Computed values

Task: estimate the AM05 result for Ga₃NiCo₂ in P4/mmm, No. 123.
Answer: DOS near EF (about ±0.4 eV) 0.532 states/eV per atom

Q: What does HSE give for Cu₇Ir in Fm3̄m, No. 225?
A: The DOS near EF (about ±0.2 eV) is 0.295 states/eV per atom.

Q: What does PET-OMat-S (machine-learned potential) give for double perovskite YNaCs₂Br₆?
A: The atomic volume is 38.0 A^3/atom.
Experiment gives YNaCs2Br6 (Fm-3m) a volume of 36.12 Å³/atom (diffraction).

Task: estimate the r²SCAN result for AlSb in P4₂/mnm, No. 136 (cell parameters taken from GaSb) (remark: without LO-TO splitting).
Answer: highest-frequency Γ mode without LO–TO splitting 338 cm⁻¹
When unstrained AlSb (F-43m) is measured, the highest zone-centre phonon is 319 cm⁻¹ (infrared reststrahlen reflectivity).